First-principles data

DFT-r2SCAN predicts that NbTaS5 [I4mm] (remark: doubtful: it includes the strain energy of another functional's geometry) has a formation energy of -0.62 eV per atom.
DFT-PBE gives Hf2Ti3N5 [I4/mmm] a volume of 10.6 Å³ per atom.
In the lab, HfO2 (monoclinic, P21/c) shows a smallest direct gap of 5.61 eV (powder, 300 K, diffuse reflectance). DFT-r2SCAN gives cubic HfO2 [Fm-3m] a theoretical smallest direct gap of 4.303 eV.
DFT-PBE predicts that SrLi4Se2Br2 [P4/mmm] (+1.5% uniaxial deformation along [110], cell otherwise fixed) has a mean electron effective mass of 0.45 electron masses.